DFT results

corundum-type Ta$_2$Mg$_4$O$_9$ was studied in r2SCAN meta-GGA, where its volume equals 10.8 Å³/atom. As measured, Ta2Mg4O9 (P-3c1) has a volume of 10.82 Å³/atom (diffraction).
Pt$_{12}$Ni$_{12}$B in Fmmm was studied in r2SCAN meta-GGA, where its volume equals 13.0 Å³/atom.
Within r2SCAN meta-GGA, Ga$_3$Ni$_2$Co in P$\bar{3}$m1 (no spin) is found to have a volume of 11.8 Å³/atom.
Ta$_6$La$_8$SiTeO$_{32}$ in P1 was studied in r2SCANh, where its volume equals 13.3 Å³/atom.